DFT results

crystal; symmetry; system; functional; remark; result; experimental value
Na2AgP; Cmcm; -; HSE06 hybrid DFT; -; computed E_gap 1.22 eV; -
LiZn2GaO4; I-42m; -; r2SCAN meta-GGA; -; cell volume per atom 11.3 Å³/atom; -
SrHOBr; P63mc; -; LAK; -; cell volume per atom 20.4 Å³/atom; -
In4NAs3; R3m; -2.4% biaxial strain in the (0001) plane, other dimensions held; GFN1-xTB (tight binding); -; "strain energy Es 10.56 meV/atom; mean in-plane stress (negative in compression) -2.958 GPa"; -
CsNbO3; P4mm; -; HSE06 hybrid DFT; -; computed E_gap 3.06 eV; -
K2MgCdP2; P-4m2; -; r2SCAN meta-GGA; -; "ρ 3.033 g/cm³; mean nearest-neighbour distance 2.910 Å; a 4.441 Å; lattice parameter c 7.685 Å; avg. NN distance at the P site (4 neighbors) 2.675 Å"; -
Ti2Pd3; C2/m; -; PBEsol+SOC; -; density of states N(E) averaged over approximately EF ± 0.2 eV 1.018 states/eV per atom; -
Ge3SiO8; C2/m; -; PET-OMAD-S (machine-learned potential); without LO-TO splitting; highest optical phonon frequency at Γ 834 cm^-1; -
AgAuSrSnCl6; R3; -; r2SCAN+D3(BJ); -; computed E_gap 2.80 eV; -
Cu2O; Pn-3m; +4.5% shear strain between [110] and [001]; PET-OMat-S+D3(BJ) (machine-learned potential); -; "strain energy Es -0.822 meV/atom; σ_shear -0.695 GPa"; -
SiSe2; I-42d; +3.6% biaxial strain in the (001) plane, other dimensions held; HSE03; -; computed minimum direct band gap 3.327 eV; -
KMg4SbBi2; P4/mmm; +2.4% [001] uniaxial strain; HSE06 hybrid DFT; -; cell volume per atom 32.1 Å³/atom; -
CuCNTe; R3m; -; r2SCAN meta-GGA; -; softest optical mode frequency at q = 0 (negative if unstable) 117.3 cm^-1; -
ZnTe; P6422; -; BEEF-vdW; -; cell volume per atom 27.4 Å³/atom; ZnTe (F-43m): volume = 28.22 Å³/atom (diffraction)
CdZnTe2; Cm; -; HSE06 hybrid DFT; -; mean Cd–neighbor distance (4 nearest neighbors) 2.828 Å; -
Sr3S2Se; P-3m1; -; PET-MAD-S 1.6 (machine-learned potential); -; "softest optical mode frequency at q = 0 (negative if unstable) 82.54 cm^-1; average lattice thermal conductivity at room temperature 6.452 W/m·K; phonon thermal conductivity perpendicular to the c-axis at room temperature 6.577 W/m·K; lattice thermal conductivity in the c direction at room temperature 6.202 W/m·K; directionally averaged lattice thermal conductivity at room temperature without isotope scattering 6.560 W/m·K"; -
Zr3Ti5N4; Imm2; -; PET-OMat-S (machine-learned potential); -; "isotropic aggregate VS 3.541 km s⁻¹; elastic Debye temperature θD 492.0 K"; -
Pd5Pb7; I4mm; -; SevenNet-l3i5 (machine-learned potential); -; "elastic stiffness coefficient c44 9.72 GPa; Poisson's ratio (Hill) 0.416; polycrystalline longitudinal elastic wave velocity vl 2.824 km s⁻¹; isotropic aggregate VS 1.073 km s⁻¹; elastic Debye temperature θD 125.8 K"; -
RbKAuAs; Ama2; at 1.5 GPa; DD-RSH-CAM; -; computed minimum direct band gap 2.060 eV; -
CsKCaH4; I4mm; -; ωB97X; -; computed minimum direct band gap 9.051 eV; -
UNBr; P4/nmm; -; r2SCAN meta-GGA; doubtful; "density of states N(E) averaged over approximately EF ± 0.2 eV 0.565 states/eV per atom; degree of spin polarisation around EF 100 %"; -
Ga3AlSb3N; Pmm2; -; DFT (PBEsol); -; "density of states N(E) averaged over approximately EF ± 0.2 eV 0.133 states/eV per atom; Hill-averaged shear modulus GH 32.02 GPa; polycrystalline Young's modulus (Hill) 82.05 GPa; Poisson's ratio (Hill) 0.281; polycrystalline longitudinal elastic wave velocity vl 4.321 km s⁻¹; isotropic aggregate VS 2.384 km s⁻¹"; -
ScAu4Al; F-43m; -; r2SCAN meta-GGA; without LO-TO splitting; highest optical phonon frequency at Γ 247 cm^-1; -
RbCu2VS4; Ama2; [100]–[010] shear strain: +6.75%; HSE06 hybrid DFT; -; computed E_gap 2.18 eV; unstrained RbCu2VS4 (Ama2): band gap = 1.45 eV (optical measurement)